Calculations on ordered Cd₀.₅Zn₀.₅SnO₃ [R3] with SevenNet-l3i5 (machine-learned potential) yield an elastic stiffness coefficient c44 of 20.71 GPa, a Voigt-Reuss-Hill Poisson ratio ν_VRH of 0.370, a vL (polycrystal) of 5.184 km/s, a S-wave velocity of the polycrystalline material of 2.357 km/s and a Debye temperature from elastic constants of 338.7 K.
With r2SCAN, we obtain for SnCSe₄ [C2/m] a N(E) within ~0.4 eV of EF of 0.343 states/eV per atom.
With rev-vdW-DF2, we obtain for SnPt₂Se₆ [P3̄m1] a N(E) within ~0.2 eV of EF of 0.172 states/eV per atom.
Calculations on BaSi2 [P6/mmm] (at 0.5 GPa) with RPBE yield a volume per atom of 26.1 Å³ per atom. Measurements on BaSi2 (P6/mmm) at ambient pressure find a volume of 26.87 Å³/atom (diffraction).